Calculated properties

Within PBEsol, MgTi3Ru4 [R-3m] is found to have a volume of 14.2 Å³ per atom. Within AM05, the lithium calcium silver chloride LiCa2AgCl6 [R3] is found to have a hole mass (harmonic mean over directions) of 3.467 m_e. ScHOSe [P21/m] was studied in SevenNet-0 (machine-learned potential), where its volume equals 14.6 Å³ per atom. Within r²SCAN, MoCo3 intermetallic [I4/mmm] (lattice parameters set to CrCo3 values) is found to have a calculated band gap of 0.00 eV. Within r²SCAN, SnSi5C2 [Pmm2] is found to have an energy of formation of 0.56 eV per atom. the lanthanum selenide La3Se4 [R-3m] was studied in rVV10, where its volume equals 32.1 Å³ per atom. As measured, La3Se4 (I-43d) has a volume of 26.56 Å³/atom (diffraction). the hafnium zirconium molybdenum nitride HfZrMo2N4 [P3m1] was studied in PBEsol+DMFT, where its largest lasting moment of a d shell in the paramagnet equals 0.158 μB, its largest instantaneous moment of a d shell equals 1.785 μB and its mass enhancement of the quasiparticles equals 1.129. Within HSE06, Cd5Hg2Te7 [R3m] (+3% biaxial strain in the (0001) plane) is found to have a calculated band gap of 0.59 eV.